First-principles data

ordered Cs$_{0.5}$Rb$_{1.5}$S (space group #115) | optB88-vdW | calculated smallest direct gap 1.849 eV
Sn$_{3}$Y$_{2}$ (space group #63) | AM05 (remark: doubtful: it includes the strain energy of another functional's geometry) | enthalpy of formation -0.53 eV atom⁻¹
Sn$_{2}$PdCa (space group #63), at p = 4 GPa | r2SCAN | cell volume per atom 22.1 Å^3/atom
Na3CrI6 (space group P-31c) | PBE0 | magnetization M 0.30 μB/atom
BiIn (space group #187), uniaxially strained by +1% along [0001] | PET-OMAD-S (machine-learned potential) (remark: doubtful: it relaxed to a cell whose proportions differ from the given one's by over 8%) | energy difference ΔE with respect to the unstrained lattice 0.305 meV/atom | axial stress under uniaxial loading (tensile positive) 0.368 GPa
Lu$_{3}$PBi$_{2}$ (space group #164) | PBEsol | cell volume per atom 25.6 Å^3/atom
Au$_{2}$Lu (space group #65), keeping the UAu$_{2}$ lattice | AM05+SOC | density of electronic states g(E) within roughly 0.4 eV on either side of the Fermi level 0.623 states/eV per atom
C$_{7}$H$_{3}$F$_{2}$N (space group #11), at p = 3 GPa | HSE06+D3 (remark: doubtful) | CBM effective mass 1.97 m_e
Pt$_{7}$Mn (space group #139), uniaxially strained by +1.5% along [001] | PBEsol | magnetization M 0.00 μB/atom
CrBiO$_{3}$ (space group #161) | r2SCAN (remark: not the ground state) | cell volume per atom 12.0 Å^3/atom [experiment: CrBiO3 (C2/c): volume = 11.78 Å³/atom (7 K, diffraction)]
Ga$_{3}$Co$_{2}$Fe (space group #123) | vdW-DF2 (remark: doubtful: the cell isn't fully relaxed) | density of electronic states g(E) within roughly 0.2 eV on either side of the Fermi level 0.827 states/eV per atom | spin polarisation near the Fermi level -45.84 % | largest atomic spin magnetic moment 1.434 Bohr magnetons
VMn2Si (space group P4/mmm), +3% biaxial strain in the (001) plane | PBEsol+SOC | magnetization M 0.22 μB/atom
CO$_{2}$ (space group #136), at p = 1.5 GPa | HSE06+D3 | lattice constant a 4.133 Å | c lattice constant 4.648 Å | ρ 1.841 g/cm3 | average nearest-neighbor distance ⟨d$_{NN}$⟩ 1.161 Å | shortest center-to-vertex distance in the C coordination polyhedron 1.161 Å | distance from carbon to the furthest atom in its first coordination sphere 1.161 Å [experiment: CO2 (solid, Pa-3) at ambient pressure: density = 1.6 g/cm³ (solid CO2, low temperature)]
Co$_{2}$La$_{2}$Mg (space group #65), alternating spin-up and spin-down (001) planes | r2SCAN | magnetization M 0.00 μB/atom
Na2AgTlF6 (space group R3) | DD-RSH-CAM | calculated smallest direct gap 5.988 eV
GaSr$_{2}$P$_{2}$O$_{8}$F$_{2}$ (space group #14), under biaxial strain of +0.75% in the (001) plane | r²SCAN+D3(BJ)-ATM | cell volume per atom 12.8 Å^3/atom
Zn$_{6}$SSe$_{2}$Te$_{3}$ (space group #38) | Stillinger-Weber (force field) | cell volume per atom 25.2 Å^3/atom
Cu$_{2}$AgCl$_{4}$ (space group #111), at p = 1 GPa | r2SCAN | cell volume per atom 22.6 Å^3/atom
Ca2Mo2NO5 (space group P4/mmm) | vdW-DF3-opt1 | cell volume per atom 12.0 Å^3/atom
Zr2Au4Cd3 (space group C2/m) | AM05 (remark: doubtful: it includes the strain energy of another functional's geometry) | enthalpy of formation -0.38 eV atom⁻¹
beta-Ni$_{4}$Mo, under biaxial strain of +1% in the (110) plane | r2SCAN | c lattice constant 3.557 Å | ρ 9.592 g/cm3 | average nearest-neighbor distance ⟨d$_{NN}$⟩ 2.506 Å | shortest center-to-vertex distance in the Mo coordination polyhedron 2.518 Å | distance from molybdenum to the furthest atom in its first coordination sphere 2.552 Å | strain component in the direction normal to (110) -1.054 % [experiment: unstrained Ni4Mo (D1a, I4/m): a = 5.72, c = 3.56 Å]
Sc$_{2}$Ge$_{2}$S$_{7}$ (space group #12) | MACE-MPA-0 (machine-learned potential) | bulk modulus 55 GPa
Ru$_{4}$OsCrNb$_{6}$ (space group #71) | PBEsol | cell volume per atom 15.3 Å^3/atom
C$_{3}$H$_{6}$N$_{10}$O$_{3}$ (space group #1), at p = 2 GPa | r²SCAN+D3(BJ) | lattice constant a 3.870 Å | unit cell dimension b 6.807 Å | c lattice constant 7.404 Å | ρ 2.043 g/cm3 | average nearest-neighbor distance ⟨d$_{NN}$⟩ 1.188 Å [experiment: C3H6N10O3 (P1): a = 3.994, b = 6.999, c = 7.979 Å (single crystal, 296 K, single-crystal XRD, on the paper's own axes)]
ordered Mg$_{0.8}$Hg$_{0.2}$S (space group #166) | B3PW91 | strong-absorption onset (α = 10 μm⁻¹) 3.916 eV | optical reflectivity at a wavelength of 589 nm 18.33 % | n(589 nm) 2.497 | 589 nm extinction coefficient 0.000 | n(193 nm) 3.269 | 193 nm extinction coefficient 0.924
YLaSbP (space group #160) | TPSS | density of electronic states g(E) within roughly 0.2 eV on either side of the Fermi level 0.161 states/eV per atom | average v$_{F}$ 5.461 10⁵ m/s
ScNd$_{2}$NO$_{3}$ (space group #107) | PBEsol | enthalpy of formation -2.87 eV atom⁻¹
Ru$_{2}$Mn$_{2}$Ti$_{2}$ZrHf (space group #115) | PBEsol | lattice constant a 4.373 Å | c lattice constant 6.183 Å | ρ 9.513 g/cm3 | average nearest-neighbor distance ⟨d$_{NN}$⟩ 2.676 Å
delta-TaN (space group Fm-3m), at 2.5 GPa | HSE06 | calculated bandgap 0.00 eV [experiment: TaN (NaCl type, Fm-3m) at ambient pressure: band gap = 0 eV (a metal, no gap)]
CTe$_{2}$ (space group #60), at p = 1 GPa | PET-OMat-S+D3(BJ) (machine-learned potential) | lowest optical phonon frequency at Γ (imaginary shown as negative) 20.18 1/cm
Ni$_{6}$PtPd (space group #187), FM | WC | density of electronic states g(E) within roughly 0.2 eV on either side of the Fermi level 1.846 states/eV per atom | spin polarisation near the Fermi level -79.71 % | largest atomic spin magnetic moment 0.727 Bohr magnetons
RuLiCs$_{2}$C$_{6}$N$_{6}$ (space group #225) | PBEsol | calculated bandgap 0.00 eV